First-principles data

## rhombohedral CaSbO3 (R-3), +3% [11-20]/[0001] shear strain
SevenNet-l3i5 (machine-learned potential) results
energy relative to the unstrained cell: 2.058 meV/atom
shear stress: 1.556 GPa

## orthorhombic Sc2Se3 (Immm)
r2SCAN meta-GGA results
theoretical band gap: 0.81 eV
experiment: Sc2Se3 (Fddd): band gap = 2.13 eV

## tetragonal ordered NbCoSi0.5Ge0.5 (P-4m2), +2.4% uniaxial deformation along [001]
HSE06 hybrid DFT results
volume: 14.8 Å³/atom

## tetragonal Mn5Fe2Co7 (P4/mmm)
DFT (PBEsol) results
elastic constant C13: 164.3 GPa
elastic constant C33: 331.6 GPa
elastic constant C44: 142.2 GPa
largest spin moment on one atom: 2.849 μB
Poisson's ratio (Hill average): 0.279
longitudinal speed of sound in a polycrystal: 6.602 km/s

## 6H-SiC, +2.25% [1-100]/[11-20] shear strain
B3PW91 results
onset of strong absorption (10 per μm): 5.876 eV
reflectance at 589 nm: 18.27 %
refractive index at 589 nm: 2.493
extinction coefficient at 589 nm: 0.000
refractive index at 193 nm: 3.499
extinction coefficient at 193 nm: 0.289
experiment: unstrained SiC (6H, P63mc): refractive index = 2.53 (at 2431 nm, interference)

## trigonal AgInTe2 (P3m1), (0001)-plane biaxial strain: -0.8%
MACE-MPA-0 (machine-learned potential) results
energy relative to the unstrained cell: 0.856 meV/atom
mean in-plane stress, positive in tension: -0.494 GPa

## BP (P63/mmc), -1.5% biaxial strain in the (0001) plane
r2SCAN+rVV10 results
volume: 17.0 Å³/atom
experiment: unstrained BP (F-43m): volume = 11.77 Å³/atom (diffraction)

## trigonal ScBi4Se7 (P-3m1)
rVV10 results
density of states within about 0.4 eV of the Fermi level: 0.542 states/eV per atom

## tetragonal Co2PdNi9 (P4/mmm)
AM05 results
density of states within about 0.4 eV of the Fermi level: 1.374 states/eV per atom
spin polarisation near the Fermi level: -68.77 %
largest spin moment on one atom: 1.756 μB

## rhombohedral K3TaSeTe3 (R3m)
r2SCAN meta-GGA results
volume: 38.1 Å³/atom

## orthorhombic HgSnS (Cmcm)
MS-B86bl results
remark: doubtful: it includes the strain energy of another functional's geometry
formation energy: -0.18 eV/atom

## TaMo2Te6 (C2/m)
rVV10 results
density of states within about 0.2 eV of the Fermi level: 0.382 states/eV per atom